DFT results

When In2Al3P3S3 (Pmm2) is calculated with r2SCAN, the elastic Debye temperature is 332.2 K.

We ran HSEsol on the point defect V_C^{×} (site 6 of 7) in Sn2Si6C7Ge (R3m) (48-atom host supercell) and found that its density of states within about 0.4 eV of the Fermi level is 0.094 states/eV per atom.

We ran r2SCAN on orthorhombic lanthanum titanium trioxide (Pnma) and found that its density of states within about 0.4 eV of the Fermi level is 0.480 states/eV per atom.

We ran vdW-DF3-opt1 on Sr2Rh4CuSb3 (P-4m2) and found that its density of states within about 0.4 eV of the Fermi level is 0.660 states/eV per atom.

When Mg2RuH6 (111) (Fm-3m) (film thickness 3.8 Å) is calculated with HSE12, the ionization energy is 6.49 eV.

When MgHfCuZn (F-43m) is calculated with mBEEF (remark: doubtful: it includes the strain energy of another functional's geometry), the formation energy is -0.20 eV/atom.

We ran PET-OMAD-S+D3(BJ) (machine-learned potential) on AgP2BiSe6 (R-3) and found that its volume is 23.0 Å³/atom. In the lab, AgP2BiSe6 (R-3) shows a volume of 25.30 Å³/atom (293 K, diffraction).

When the point defect C_N (site 2 of 6) in In2AlN3 (P3m1) (1 out of 18) is calculated with LAK (remark: doubtful: it includes the strain energy of another functional's geometry), the substitution energy is 3.37 eV.

When Cs4CrSeS3 (Cm) is calculated with PBEsol, the formation energy is -1.00 eV/atom.

When ScNbFeGe2 (C2/m) is calculated with r2SCAN, the formation energy is -0.43 eV/atom.

We ran r2SCAN+rVV10 on the point defect Li_Ga in CaRh3GaGe (P-6m2) (1 out of 6) and found that its substitution energy is 1.71 eV.

When the point defect Ta_Sr (17-fold site) in Sr3Zn11 (Immm) (doped with 11.1% tantalum) is calculated with PBEsol, the lattice constant a is 4.409 Å, the lattice constant b is 8.893 Å, the lattice constant c is 13.20 Å, the mean distance from the doped site to its 17 nearest neighbours is 3.115 Å and the change in volume per atom is -3.464 %.

When a film with its surfaces parallel to the (100) planes of Y2IrSi2 (thickness: approx. 13 Å, indexing: ordered cell) is calculated with HSE06, the theoretical band gap is 0.00 eV.

When a neutral Cu-on-Pt antisite in RhPt2Cu5 (I4/mmm) (32-atom cell, from the pure elements) is calculated with HSE06 (remark: doubtful: it includes the strain energy of another functional's geometry), the formation energy is 0.18 eV.

We ran HSE06+D3 on a sheet of InSe3 (P1) (1 layer) and found that its cleavage energy is 0.21 J/m2.

We ran r2SCAN on the (010) surface of HfVO4 (P2/c) (5.1 Å film) and found that its surface energy is 0.80 J/m2.

When a sheet of VTe3 (P21/m) (1 layer) is calculated with rev-vdW-DF2, the work function is 4.85 eV.

When Pt4AgTe8 (I-4m2) is calculated with r2SCAN, the density of states within about 0.4 eV of the Fermi level is 0.401 states/eV per atom.

We ran LDA on CeCu2Si2 (100) (I4/mmm) (film thickness 4.0 Å) (remark: doubtful: it includes the strain energy of another functional's geometry) and found that its surface energy is 1.86 J/m2.

We ran r2SCAN on the point defect Y_La (18-fold site) in La2CoPd3Ge4 (P4mm) (1 out of 8) and found that its density of states within about 0.4 eV of the Fermi level is 0.606 states/eV per atom.

When BaBrI (P-62m) is calculated with AM05, the volume is 36.8 Å³/atom.

We ran PBEsol on ZrNb2Mo (110) (P4/mmm) (film thickness 9.1 Å) and found that its density of states within about 0.2 eV of the Fermi level is 1.056 states/eV per atom.

We ran BLYP on Ni substituting for Pd (next to 6 Sn and 3 Y) in YPdSn (P31m) (1 in 9) (remark: doubtful: it includes the strain energy of another functional's geometry) and found that its substitution energy is 0.80 eV.

When a (001)-oriented surface of iron trialuminide (FeAl3) (P42/mnm) (film thickness 12.6 Å) is calculated with HLE17 (remark: doubtful: the gap is so narrow that the bands may be crossed or inverted), the theoretical smallest direct gap is 0.173 eV.